Computed values

PbGe2SSe2 in P3m1 | PET-OMat-S (machine-learned potential) | V/N 25 Å³/atom
ZnAl2S2TeSe in P1 | r²SCAN | absorption edge at α = 10 μm⁻¹ 3.551 eV | reflectivity R(λ = 589 nm) 19.75 % | real part of the complex refractive index at 589 nm 2.600 | extinction coefficient κ (λ = 589 nm) 0.000 | real part of the complex refractive index at 193 nm 2.360 | extinction coefficient κ (λ = 193 nm) 2.055
BeCaO2 in I-42d | r²SCAN | V/N 10 Å³/atom
Ca2TeSeS2 in Pmm2 | MS-PBEl (remark: doubtful: it includes the strain energy of another functional's geometry) | formation enthalpy -1.3 eV/atom
Zr4NbCN4 in R3m, +2.4% biaxial strain in the (0001) plane | BEEF-vdW | computed band gap E_g 0.0 eV
Fe2Ni in Immm | PBEsol | average DOS within approximately ±0.2 eV of the Fermi level 0.820 states/eV per atom | avg. Fermi velocity v_F 3.117 10⁵ m/s | spin polarization near the Fermi level -51.40 % | arithmetic mean of the Voigt and Reuss shear moduli 70.93 GPa | Young's modulus E in the Hill approximation 190.5 GPa | largest single-site spin moment (m_max) 2.571 μ_B
Ca6Cr2O in Fm-3m | PBEsol (remark: not the ground state) | bulk modulus B 32 GPa
Nb5Se2 in I4/mmm | HSE12 | computed band gap E_g 0.0 eV
Lu2ZnGe2 in Immm, in the Lu2ZnSi2 lattice | BLYP | average DOS within approximately ±0.2 eV of the Fermi level 0.618 states/eV per atom
Ba5SrTi4O14 in Amm2, under uniaxial strain of +0.5% in the [001] direction | r²SCAN | longest Sr–neighbour distance in the first coordination sphere 2.827 angstrom | average lateral strain -0.110 %
fluorite AmO2 | HSE12 | V/N 13 Å³/atom; vs experimental value: volume = 12.95 Å³/atom (diffraction)
USiS in P4/nmm, +2.4% (001) biaxial strain | LDA (VWN) | computed band gap E_g 0.0 eV
Nb2Os3Sn2 in R3m | PET-OMat-S+D3(BJ) (machine-learned potential) | V/N 18 Å³/atom
SnGe3STeSe2 in Amm2 | r²SCAN (remark: doubtful: the cells may differ in a second way, such as a distortion that only some of them made, so their differences needn't come from the stated change) | computed band gap E_g 0.0 eV
Mg5RhZn in P4/mmm | LDA | V/N 19 Å³/atom
HfMo5 in Cmmm | r²SCAN | average DOS within approximately ±0.2 eV of the Fermi level 0.446 states/eV per atom | arithmetic mean of the Voigt and Reuss shear moduli 104.6 GPa | Young's modulus E in the Hill approximation 273.2 GPa | Poisson's ratio (Voigt–Reuss–Hill average) 0.306 | longitudinal sound velocity v_l (polycrystalline) 5.790 km s⁻¹ | aggregate shear-wave velocity V_S 3.063 km s⁻¹
Ca2Al2Te5 in P-3m1 | r²SCAN+D3(BJ) | V/N 33 Å³/atom
MnTe in F-43m, -0.75% (111) biaxial strain | PBEsol | V/N 30 Å³/atom; vs experimental value: unstrained MnTe (P63/mmc): volume = 25.08 Å³/atom (diffraction)
YRh2GeP in I4mm | r²SCAN+rVV10 | average DOS within approximately ±0.2 eV of the Fermi level 0.531 states/eV per atom
CuAu2Sb in Pmmm | SevenNet-l3i5 (machine-learned potential) (remark: without LO-TO splitting) | highest-frequency Γ mode without LO–TO splitting 153 cm-1
Zn2LaAuTe4 in P2/m | HSE06 (remark: doubtful) | computed E_g (direct) 0.351 eV
C6H3Cl3 in C2/c | HSE06+D3 | CBM effective mass 4.33 mₑ
C6H4Br2S in P21/c, at 0.5 GPa | rVV10 (remark: doubtful) | CBM effective mass 7.02 mₑ
VCoGe in Pnma, (100) plane strained biaxially by +2%, remaining dimensions unchanged | r²SCAN | mean distance to the closest neighbouring atom 2.411 angstrom | minimum first-shell coordination distance d_min of Ge 2.333 angstrom | longest Ge–neighbour distance in the first coordination sphere 2.634 angstrom